Computed values

At the PET-OMATPES, in a cluster expansion on structures that the potential relaxed and DFT didn't level, CeMg₅As₄ (P-3m1) (pair: Ce Mg) shows an energy of ordering from the cluster expansion of a machine-learned force field of 127 meV per atom.

According to HSE06, magnesium silicofluoride (I4/m) has a ΔHf of -3.50 eV atom⁻¹.

At the r²SCAN level, Ca₂IrAu (P4/mmm) shows a mass density of 9.11 g cm⁻³, an E_compound − E_competing phases of 142 meV per atom, a cohesive energy per atom of 4.21 eV atom⁻¹ and a Fermi-level density of states of 0.25 per eV per atom.

According to r²SCAN, SrPd₂Zn (R-3m) has a ΔHf of -0.66 eV atom⁻¹.

According to r2SCAN+U, barium ferrate (Pnma) has an atomic volume of 15.2 Å3/atom. Experiment gives it a volume of 15.08 Å³/atom (diffraction).

At the r²SCAN level, Li₂CuHfO₄ (C2/m) shows a total magnetic moment per atom of 0.00 μB/atom.

According to r2SCAN+rVV10, K₂Tl₈Se₅ (C2) has an atomic volume of 31.1 Å3/atom.

At the r²SCAN level, TaFe3 (P3m1) shows a total magnetic moment per atom of 1.68 μB/atom.

According to r²SCAN, CdMnO₃ (Pnma) has a ΔHf of -1.69 eV atom⁻¹.

According to HSE06, thorium oxydifluoride (I4₁/amd) has a calculated bandgap of 6.97 eV.

At the the free ion's multiplets level, Nd₂AlO₃N (I4mm) shows an effective paramagnetic moment μ_eff of the isolated f-electron ion at 300 K of 3.7 Bohr magnetons.

According to r²SCAN, B31 rhodium germanide has a bulk modulus of 169 GPa.

According to the Hubbard-I limit (on PBEsol, with multiplets scaled to measurement), Ce₃Ta₂N₆ (I4/mmm) has a valence state of the f-block ion (Hubbard-I limit) of 3 and a Hubbard-I excitation energy for fⁿ → fⁿ⁺¹ + valence-band hole of 5.2 eV.

According to r²SCAN, barium manganate(V) (R-3m) has a mass density of 5.34 g cm⁻³, an E_compound − E_competing phases of -64 meV per atom and a cohesive energy per atom of 5.28 eV atom⁻¹. In experiments on it, the density is 5.25 g/cm³.

At the r²SCAN level, CaB₂C₆ (Amm2) shows a ΔHf of -0.20 eV atom⁻¹.

At the HSE06 level, Rb2NaInBr6 (Fm-3m) shows a calculated minimum vertical gap between the valence and conduction bands of 3.13 eV.